Computed values

At the r2SCAN level, monoclinic Al₂Ca₅Sn₅ (C2/m) shows a volume of 27.3 Å³/atom.

According to r2SCAN, Ag3TiF8 (C222) has a volume of 17.2 Å³/atom.

According to r2SCAN, tetragonal H₈K₃Re (I4̄2m) has a volume of 13.1 Å³/atom.

According to r2SCAN, orthorhombic Ga₄In₁₂O₁₅Rh₂ (Pmn2₁) has a volume of 15.0 Å³/atom.

At the r2SCAN+rVV10 level, LaYC (P3m1) shows a volume of 25.3 Å³/atom.

According to r2SCAN+rVV10, C24H18Cu2I2N4O3 (C2) has a volume of 10.4 Å³/atom.

At the r2SCAN level, orthorhombic CuNiRuTa (Pmmm) shows a volume of 13.2 Å³/atom.

At the r2SCAN level, tetragonal CaO₄Sb₂ (P4₂/mbc) shows a volume of 18.7 Å³/atom.

According to r2SCAN+rVV10, monoclinic C₂H₂KN₅O₂ (P2₁/c) has a volume of 11.9 Å³/atom. Experiment gives it a volume of 12.62 Å³/atom (293 K, diffraction).

At the r2SCAN level, hexagonal AlN₂SiTi₄ (P6̄m2) shows a volume of 12.7 Å³/atom.

According to r2SCAN, hexagonal Au₃Sb₄V₂ (P6₃/mmc) has a volume of 21.2 Å³/atom.

According to r2SCAN+U, VSbF5 (C2/c) has a volume of 15.2 Å³/atom.